DFT results

When K2SnPbF6 (Pm) is calculated with r2SCAN, the density ρ is 4.255 g/cm³, the nearest-neighbor distance averaged over all atoms is 2.239 Å, the unit cell dimension a is 4.409 Å, the unit-cell parameter b is 5.883 Å, the conventional unit-cell parameter β is 90.25 degrees and the avg. distance from Sn to its 4 NNs is 2.138 Å.
When 2H-TaS2 (P63/mmc) (+3% biaxial strain in the (0001) plane, other dimensions held) is calculated with HSE06+D3(BJ) (remark: without LO-TO splitting), the highest optical phonon frequency at Γ is 413 1/cm. Experiment gives unstrained TaS2 (2H, P63/mmc) a highest zone-centre phonon of 400 cm⁻¹ (Raman spectroscopy).
We ran r2SCAN on RbHgScF6 (P312) and found that its unit cell dimension a is 5.905 Å, its density ρ is 4.273 g/cm³, its nearest-neighbor distance averaged over all atoms is 2.148 Å, its shortest bond length from Rb to its first coordination sphere is 2.837 Å and its longest Rb–neighbour distance in the first coordination sphere is 2.837 Å.
We ran r2SCAN on InGa3P3Sb (Pm) (+6.75% shear strain between [010] and [100]) and found that its energy relative to the unstrained structure is 14.10 meV per atom and its shear stress τ is 2.818 GPa.
When Fe2O3 (R-3c) is calculated with PBEsol, the D(E) averaged from about 0.4 eV below to about 0.4 eV above E_F is 0.743 states/eV per atom, the spin polarization near E_F is -78.74 % and the largest local magnetic moment (spin contribution) is 0.893 Bohr magnetons. When it is measured, the ordered moment is 4.9 μB (α, for Fe).
When Ti2IrAl5 (C222) is calculated with PET-OMat-S (machine-learned potential), the formation energy per atom is -0.5 eV per atom.
When NiAg3 (I4/mmm) is calculated with r2SCAN, the D(E) averaged from about 0.2 eV below to about 0.2 eV above E_F is 0.462 states/eV per atom, the mean Fermi velocity ⟨v_F⟩ is 5.964 10⁵ m/s, the polarization-averaged intraband plasma energy is 5.621 eV, the Drude plasma frequency for light polarized in the basal plane is 5.542 eV, the c-axis Drude plasma frequency is 5.777 eV and the ⟨ρλ⟩ (orientational average) is 10.66 10⁻¹⁶ Ω m².
We ran HSE06 on In4AsSb3 (Pmm2) (+1% biaxial strain in the (001) plane) and found that its energy relative to the unstrained structure is 1.750 meV per atom and its direction-averaged in-plane stress σ_ip (positive for tension) is 0.827 GPa.
When Ta2PtCu3 (R-3m) is calculated with r²SCAN+SOC, the formation energy per atom is -0.1 eV per atom.
We ran r2SCAN on ordered Cd0.6Hg0.4Se (I-4m2) (uniaxial strain ε = -2% along [100]) and found that its wavenumber of the lowest-lying optical phonon at the Brillouin zone centre (negative if imaginary) is 15.20 1/cm.
We ran HSE06 on Ba2FeSbO6 (Fm-3m) (remark: not the ground state) and found that its net spin moment is 0.5 μB per atom.
When CsIrSe2 (P-3m1) is calculated with r2SCAN, the formation energy per atom is -0.7 eV per atom.